Simulation summary

With r2SCAN-L, we obtain for Bi at the Sb position (4-fold site) in LaCu2Sb2 [#67] (sublattice concentration 1/12) a D(E) averaged from about 0.4 eV below to about 0.4 eV above EF of 0.294 states/eV per atom. Calculations on orthorhombic YTiO3 with HSE12s yield a calculated ε(lowest unoccupied) − ε(highest occupied) of 2.964 eV and a largest atomic spin magnetic moment of 0.752 Bohr magnetons. When it is measured, the ordered moment is 0.753 μB (for Ti, 2 K, neutron powder diffraction). With rev-vdW-DF2, we obtain for a sheet of HgSe [Pnma] (1 layer) an effective mass of electrons of 0.36 m_0. With DFT (PBEsol), we obtain for Mg2Pd(100) [#140] (6.3 Å thick film) an electron work function of 3.36 eV. Calculations on Ge at the Sn position in Mo3SnS6Se2 [#156] (sublattice concentration 1/4) with r2SCAN meta-GGA (remark: doubtful: it includes the strain energy of another functional's geometry) yield an energy of substitution of 0.11 eV. Calculations on Li substituting for Ni in NbFeIrNi [Pmmm] (1 in 8) with DFT (PBEsol) yield an energy of substitution of 1.16 eV. With DFT-LDA, we obtain for Ru3Rh2CoAl6 [Immm] a D(E) averaged from about 0.4 eV below to about 0.4 eV above EF of 0.513 states/eV per atom. Calculations on C at the O position (site 1 of 2) in orthorhombic perovskite scandium aluminate (doped with 8.33% carbon) with PBEsol+SOC yield a total magnetic moment per cell of 1.999 Bohr magnetons, a largest atomic spin magnetic moment of 0.709 Bohr magnetons and a maximum absolute site-resolved orbital moment m_orb of 0.001 Bohr magnetons. With HSE06 hybrid DFT, we obtain for LaPtGe3 [#10] a calculated energy gap of 0.00 eV. With r2SCAN+D3(BJ), we obtain for S at the Se position (site 3 of 4) in AsSe2 [#12] (sublattice concentration 1/24) an energy of substitution of -0.04 eV. Calculations on tetragonal zircon BVO with rev-vdW-DF2 yield a calculated energy gap of 2.69 eV. Calculations on the (110) surface of La3CuO6 [P2/m] (6.3 Å film) with r2SCAN meta-GGA yield a calculated Eg^dir of 1.291 eV. With HSE12s, we obtain for TaPd5Al4(101) [#123] (5.8 Å thick film) a D(E) averaged from about 0.2 eV below to about 0.2 eV above EF of 0.444 states/eV per atom. With DFT (PBEsol), we obtain for ScHfNi [Pnma] a ΔEf of -0.37 eV atom⁻¹. With SOGGA, we obtain for NbTa2NiAl8 [#69] (remark: doubtful: it includes the strain energy of another functional's geometry) a ΔEf of -0.22 eV atom⁻¹. With HSEsol, we obtain for the (001) surface of K2HgCl4 [C2/m] (20.6 Å film) a calculated Eg^dir of 4.041 eV.